According to DFT (PBEsol), Cr5B4 (111) (#131) (non-spin-polarized) has a surface energy of 3.3 J/m2.
According to r2SCAN meta-GGA, CoPdPt (#166) has a formation energy of -0.1 eV/atom.
At the r2SCAN meta-GGA level, BeGa2GeAs4 (I-42m) shows a shear modulus of 52 GPa and a Young's modulus of 127 GPa.
At the r2SCAN meta-GGA level, Rb3AgMg4(PO4)4·4H2O (P1) shows a density of 3.34 g/cm³, an energy above competing phases of 4 meV/atom and a cohesive energy of 4.66 eV/atom.
At the r2SCAN meta-GGA level, the (11-20) surface of Ta2Ge3Si (P3112) shows a work function of 4.3 eV.
At the r2SCAN meta-GGA level, Zr6ON2 (#58) shows a shear modulus of 93 GPa and a Young's modulus of 235 GPa.
At the r2SCAN meta-GGA level, magnesium aluminate (#166) shows a volume of 10 Å³/atom. Experiment gives MgAl2O4 (Fd-3m) a volume of 9.45 Å³/atom (diffraction).
At the HSE06 hybrid DFT level, CuBeGa2Si3BN8 (#7) shows a calculated least direct gap of 4.04 eV and a density of 4.71 g/cm³.
According to r2SCAN meta-GGA, Ta17Se4S3 (P4mm) has a formation energy of -0.4 eV/atom.
According to r2SCAN+rVV10, KNa7Pt8As8S16 (#1) has a net magnetic moment of 0.0 μB/atom.
According to HSE06 hybrid DFT, ordered Na1.5Li1.5Sb (#115) has a calculated least direct gap of 1.29 eV.
According to r2SCAN+rVV10, LiSc6RhBr12 (#148) has a shear modulus of 17 GPa and a Young's modulus of 43 GPa.
At the HSE06 hybrid DFT level, AlSbO3 (#148) shows a calculated band gap of 3.9 eV.
At the r2SCANh level, Ag47InS24 (#38) shows a calculated band gap of 1.4 eV.
At the r2SCAN meta-GGA level, Sc2Nb2N5H (#5) shows a density of 5.37 g/cm³, an energy above competing phases of 107 meV/atom, a cohesive energy of 6.16 eV/atom and a states at Fermi level of 0.19 per eV per atom.
According to r2SCAN+rVV10, MgGaIO6 (#102) has a formation energy of -1.5 eV/atom.